crystal  space group  system  functional  remark  result  experiment
antifluorite Li2Te  Fm-3m  -  optB88-vdW  -  V/N 22.9 Å^3/atom  volume 22.93 Å³/atom (diffraction)
half-Heusler TiCoSn  -  -  BLYP  -  a 6.034 Å  a = 6.009 Å (diffraction)
BaHo₂ZnO₅  Pnma, orthorhombic  -  r2SCAN+rVV10  4f levels left out  calculated VBM–CBM gap 3.60 eV  -
chalcopyrite copper aluminum disulfide  -  using the r²SCAN-relaxed structure  HSE06 with spin-orbit coupling  -  calculated Eg^dir 3.16 eV  band gap 3.4 eV
K4Ge(P2S6)2  C2/c  -  DFT-r2SCAN  -  a 12.303 Å; b 7.932 Å; c 23.421 Å; β angle 100.45 deg  -
T′-neodymium cuprate  I4/mmm, tetragonal  -  r2SCAN+U  4f levels left out  calculated VBM–CBM gap 0.85 eV  -
EuOs4Sb12  Im-3  -  DFT-r2SCAN  -  atomisation energy per atom 4.04 eV per atom  -
η-TiNi3  P63/mmc  -  rVV10  -  compression modulus 193 GPa  -